When a neutral Si vacancy (site 2 of 3) in Ge5Si3 (R3m) (32-atom cell) is calculated with GGA-PBEsol, the average outward movement of the atoms coordinating the defect site is -0.166 Å and the maximum host-atom displacement is 0.388 Å.
We ran DFT-LDA on monoclinic Li2ZrO3 (C2/c) and found that its calculated Eg is 3.84 eV. Experimentally, Li2ZrO3 (C2/c) has a smallest direct gap of 5.5 eV (powder, UV-vis diffuse reflectance).
We ran GGA-PBEsol on a freestanding sheet of ordered Sn0.5Ge0.5S2 and found that its effective mass of electrons is 0.40 m0.
We ran GGA-PBE on the (001) facet of austenite (Fe) (5.2 Å thick film) (remark: not the ground state) and found that its surface energy per unit area is 2.14 J m⁻². When Fe (fcc, Fm-3m) is measured, the mean surface energy is 2.2 J/m².
When Zn substituting for Al (6-fold site) in δ-Pd2Al3 (P-3m1) (1 in 18) is calculated with r²SCAN, the mean density of states in a window of roughly ±0.4 eV centred on EF is 0.236 states/eV per atom.
When a (110) thin film of mercury telluride HgTe (roughly 12 Å in thickness, outermost Te sites occupied by Se) is calculated with HSE06@PBE, the calculated Eg is 0.72 eV.
When bulk Janus 3R-MoSSe is calculated with PBE+D2, the calculated Eg^dir is 1.668 eV.
We ran r²SCAN on the (100) facet of orthorhombic ThNi intermetallic (Pnma, orthorhombic) (6.9 Å thick film) and found that its electron work function is 2.61 eV.
We ran GGA-PBEsol on orthorhombic Zr2HfCaBa2O9 (Amm2, orthorhombic) (remark: doubtful) and found that its hole conductivity effective mass (directional harmonic mean) is 1.287 m0.
We ran HSE06@PBE on a freestanding sheet of ordered Hf0.5Zr0.5NCl and found that its conduction band minimum below the vacuum level is 3.97 eV.
We ran PBE+D3(BJ) on a sheet of rhombohedral BiI3 (R-3) (1 layer) and found that its hole conductivity effective mass (directional harmonic mean) is 1.602 m0.
We ran DFT-LDA on a sheet of LiSbO2 (P4mm) (2 layers) (remark: doubtful) and found that its VBM depth below vacuum is 4.96 eV.
We ran LAK on cubic MgLaAuAl intermetallic (F-43m, cubic) and found that its mean density of states in a window of roughly ±0.4 eV centred on EF is 0.375 states/eV per atom.
We ran GGA-PBE on the (10-10) surface of YSc2N3 (P-3m1) (8.5 Å film) and found that its electron work function is 3.68 eV.
When cubic Nb3Rh intermetallic (Pm-3n, cubic) is calculated with GGA-PBEsol, the mean density of states in a window of roughly ±0.4 eV centred on EF is 0.889 states/eV per atom.
We ran GGA-PBE on a neutral vacancy on the Si sublattice (next to 3 Nb, 9 Si and 2 Zr) in orthorhombic zirconium niobium tantalum silicide ZrNb2TaSi8 (C222, orthorhombic) (36-atom supercell) and found that its mean density of states in a window of roughly ±0.4 eV centred on EF is 0.324 states/eV per atom.
We ran GGA-PBE on the (110) facet of tetragonal CoAuZn2 intermetallic (P4/mmm, tetragonal) (4.4 Å thick film) and found that its surface energy per unit area is 0.90 J m⁻².
When Te on the Bi site in half-Heusler BiCuMg (substitution level 1/8) is calculated with GGA-PBEsol (remark: doubtful), the substitution energy is -0.08 eV.
When the (10-10) facet of trigonal Co2AlPb2 intermetallic (P-3m1, trigonal) (10.4 Å thick film) is calculated with PBE+rVV10L, the electron work function is 3.90 eV.
When a neutral vacancy on the Mg sublattice (site 1 of 2) in rhombohedral ordered MgGe0.5Si0.5O3 (R3, rhombohedral) (40-atom supercell) is calculated with GGA-PBEsol, the average outward movement of the atoms coordinating the defect site is 0.077 Å and the maximum host-atom displacement is 0.128 Å.
When Co on the Al site in rhombohedral ordered MgGa0.5Al1.5O4 (R-3m, rhombohedral) (substitution level 1/6) is calculated with GGA-PBEsol, the calculated energy gap between occupied and unoccupied states is 1.390 eV.
We ran DFT-LDA on a sheet of MgSn3O4 (Pmm2) (2 layers) and found that its calculated Eg is 1.12 eV.
We ran DFT-LDA on Te substituting for As in a sheet of As (under +2% of biaxial strain in its plane, 1 in 32) and found that its substitution energy is 0.80 eV.
When Al substituting for Zn in ZnSiN2 (P3m1) (1 in 9) is calculated with GGA-PBE, the cell length a is 3.082 Å, the lattice constant c is 5.226 Å, the avg. dopant–NN distance (4 neighbors) is 1.889 Å and the change in average atomic volume is -0.205 %.